DFT results

Sb8Te3 (R-3m, rhombohedral) | r²SCAN+D4 | rigidity modulus 22 GPa | elastic modulus 55 GPa
Ba2Ca2As2O (I4/mmm, tetragonal) | r2SCAN | B0 49 GPa
monocalcium phosphate (P-1, triclinic) | diffusion Monte Carlo on cohesion (with LDA's fixed nodes, against r²SCAN) | ΔE_coh (DMC − DFT) -0.05 eV/atom
TaFeP (Pnma, orthorhombic) | r2SCAN | B0 285 GPa
K2HgSnSe4 (I-42m, tetragonal) | AFQMC on cohesion (against r²SCAN) | AFQMC correction to the cohesive energy 0.07 eV/atom
FeIrO4 (I41md), (110) surface | r2SCAN | work function φ 6.39 eV
La3Ge2Si2 (C2/m, monoclinic) | r2SCAN | formation energy from the elements -0.86 eV/atom
KLi2FeO3 (Cmcm, orthorhombic) | r²SCAN+U, by a search for non-collinear orders | net magnetisation with non-collinear spins allowed 0.00 μB per formula unit
Y3FeAl3Si2 (P-62m, hexagonal) | r2SCAN | mass density 4.44 g cm⁻³ | energy relative to competing phases 6 meV/atom | E_coh 4.78 eV/atom | density of states at the Fermi level 0.17 per eV per atom
(100) Ca3Mo2O7 surface (Cmc2_1, orthorhombic) | r2SCAN | E_vac − E_VBM 2.06 eV
Ba2Zn (I4/mmm, tetragonal) | optB86b-vdW | volume 41.0 Å3/atom
Li3TlCl6 (C2/m) | r2SCAN | mass density 3.31 g cm⁻³ | energy relative to competing phases 22 meV/atom | E_coh 3.03 eV/atom
SrSnS3 (Pnma, orthorhombic) | AMSET (on r²SCAN's bands) | electron mobility μn in the solar cell 24.8 cm² V⁻¹ s⁻¹ | hole mobility in the cell 13.3 cm² V⁻¹ s⁻¹
(010) Hf3TaGa2 surface (Fmm2, orthorhombic) | r2SCAN | surface energy 2.47 J m⁻²
(010) CoGaSn surface (Pnma, orthorhombic) | r2SCAN | work function φ 4.47 eV
NaCl-type strontium telluride | HSE06 | calculated smallest valence-to-conduction band separation at the same k-point 3.26 eV; vs measured: smallest direct gap = 3.6 eV (optical spectroscopy)